First-principles data

Within r²SCAN+rVV10, W2TiS2Se4 (P3m1) (-1.2% uniaxial strain along [11-20]) is found to have a density of states N(E) averaged over approximately E_F ± 0.2 eV of 0.265 states/eV per atom.
Within HSE06 hybrid DFT, CrCu₃ (Pm3̄m) (remark: not the ground state) is found to have a density of states N(E) averaged over approximately E_F ± 0.2 eV of 0.239 states/eV per atom, a spin polarisation of the electronic states near the Fermi level of -33.52 % and a maximum spin magnetic moment on a single atom of 3.881 Bohr magnetons.
Within r²SCAN-L, TaSe₂ (tantalum(IV) selenide) (Fmm2) (+2% (010) biaxial strain) is found to have a density of states N(E) averaged over approximately E_F ± 0.2 eV of 0.859 states/eV per atom and an average band velocity magnitude at E_F of 2.419 10⁵ m/s.
L12 Pt₃In (Pm3̄m) was studied in OFR2, where its density of states N(E) averaged over approximately E_F ± 0.2 eV equals 0.742 states/eV per atom and its average band velocity magnitude at E_F equals 4.038 10⁵ m/s.
Within r2SCAN meta-GGA, Hf₂ScN (P6₃/mmc) (-1.5% (101̄0) biaxial strain) is found to have a density of states N(E) averaged over approximately E_F ± 0.2 eV of 0.816 states/eV per atom and an average in-plane stress (tensile positive) of -4.415 GPa.
Within GAM, V5Te4 (I4/m) is found to have a density of states N(E) averaged over approximately E_F ± 0.2 eV of 0.726 states/eV per atom, a spin polarisation of the electronic states near the Fermi level of -6.50 % and a maximum spin magnetic moment on a single atom of 0.125 Bohr magnetons.
Within r²SCAN+D3(BJ), GaSe₃ (Cmcm) is found to have a density of states N(E) averaged over approximately E_F ± 0.2 eV of 0.348 states/eV per atom.
CdZn2STe2 (C222) (-2% biaxial strain in the (001) plane) was studied in DFT (PBEsol), where its density of states N(E) averaged over approximately E_F ± 0.2 eV equals 0.017 states/eV per atom, its strain energy E_s equals 5.084 meV/atom and its average in-plane stress (tensile positive) equals -1.743 GPa.
Within vdW-DF2, CaCuO₂ (Cmmm) (under 8 GPa pressure) is found to have a density of states N(E) averaged over approximately E_F ± 0.2 eV of 0.270 states/eV per atom.
Within DFT (PBEsol), La₂Ir₃RhGe₄ (P4̄m2) (under 20 GPa pressure) (remark: doubtful: the k-mesh, or the interpolation on it, may be too coarse) is found to have a density of states N(E) averaged over approximately E_F ± 0.2 eV of 0.538 states/eV per atom.
Within r²SCAN+D3(BJ), ordered Ga₀.₅Al₀.₅Bi (P6₃mc) (remark: doubtful) is found to have a density of states N(E) averaged over approximately E_F ± 0.2 eV of 0.373 states/eV per atom.
Within AM05, InPbSb (P63mc) is found to have a density of states N(E) averaged over approximately E_F ± 0.2 eV of 0.403 states/eV per atom.
Within DFT-LDA, CuSnAgIn (Pmm2) is found to have a density of states N(E) averaged over approximately E_F ± 0.2 eV of 0.350 states/eV per atom.
Within DFT (PBEsol), Pt3SSe3Te2 (Cm) (+2% biaxial strain in the (001) plane, other dimensions held) is found to have a density of states N(E) averaged over approximately E_F ± 0.2 eV of 0.333 states/eV per atom, a strain energy E_s of 11.75 meV/atom and an average in-plane stress (tensile positive) of 4.312 GPa.
Ta3MoCo3Al (P-6m2) was studied in vdW-DF-C09, where its density of states N(E) averaged over approximately E_F ± 0.2 eV equals 0.826 states/eV per atom.
Experiment gives unstrained CrB2 (hexagonal C32 (AlB2-type), P6/mmm) an ordered moment of 0.5 μB (single crystal, for Cr, neutron scattering). Within r2SCAN meta-GGA, AlB2-type chromium diboride (+3% (0001) biaxial strain) is found to have a density of states N(E) averaged over approximately E_F ± 0.2 eV of 0.333 states/eV per atom, an average band velocity magnitude at E_F of 4.024 10⁵ m/s, a spin polarisation of the electronic states near the Fermi level of 50.96 % and a maximum spin magnetic moment on a single atom of 2.248 Bohr magnetons.